Calculations on ordered Ga0.5In0.5N (No. 160) with PBE yield a volume per atom of 13.9 A^3/atom. With revPBE+D3(BJ), we obtain for AgLiO (No. 123) (at 2.5 GPa) a DOS near E_F (about ±0.2 eV) of 0.114 states/eV per atom. Experimentally, MnTe (P63/mmc) has an ordered moment of 4.62 μB (for Mn, at 2 K, by neutron diffraction, on a single crystal). Calculations on MnTe (No. 194) ((0001) biaxial strain, ε_∥ = -1.5%, ε_⊥ = 0) with r2SCAN (remark: doubtful: the result may owe much to the strain of another method's geometry) yield a DOS near E_F (about ±0.2 eV) of 0.055 states/eV per atom and a largest on-site spin moment of 4.053 μ_B. Calculations on BiScSTe2 (No. 160) with LDA yield a ΔE_f of -0.90 eV atom⁻¹. Calculations on Li2TaNbO6 (No. 148) with PBEsol yield a lowest Γ-point phonon frequency excluding acoustic modes (imaginary reported as negative) of -93.04 cm-1. With GFN1-xTB (tight binding), we obtain for ordered In0.25Ga0.75P (No. 156) a single-crystal elastic constant C44 of 29.63 GPa, a polycrystalline Poisson's ratio ν (Hill average) of 0.286, a calculated Vickers hardness (empirical relation) of 5.411 GPa, a longitudinal sound velocity v_l (polycrystalline) of 5.455 km s⁻¹, a transverse acoustic velocity v_T in polycrystalline form of 2.988 km s⁻¹ and a Debye temperature from elastic wave velocities of 347.9 K. With SevenNet-l3i5 (machine-learned potential), we obtain for CsAg3O2 (P-3m1) a single-crystal elastic constant C11 of 32.20 GPa, a single-crystal elastic constant C12 of 24.42 GPa, a single-crystal elastic constant C13 of 11.58 GPa, a single-crystal elastic constant C33 of 18.15 GPa and a single-crystal elastic constant C44 of 2.01 GPa. Calculations on MgGaAlSe4 (No. 82) with r2SCAN yield a volume per atom of 25.6 A^3/atom. With HSE06@PBE, we obtain for CdZnC4N4S4 (No. 82) (+2.4% isotropic strain within the (001) plane) a calculated minimum direct band gap of 4.973 eV. Calculations on Ru2B3 (No. 194) (+0.5% isotropic strain within the (0001) plane) with LDA yield a DOS near E_F (about ±0.2 eV) of 0.201 states/eV per atom, an energy relative to the unstrained structure of 0.911 meV/atom and an average of the two in-plane principal stresses (tension taken as positive) of 3.225 GPa. Calculations on rhombohedral GeTe (uniaxially strained by +2.4% along [0001], zero transverse strain) with PBE yield an energy relative to the unstrained structure of 1.229 meV/atom and a uniaxial stress (+ tensile, − compressive) of 0.719 GPa. With MACE-MPA-0+D3(BJ) (machine-learned potential), we obtain for ZrS3 (No. 11) (-1% isotropic strain within the (001) plane) a volume per atom of 20.4 A^3/atom.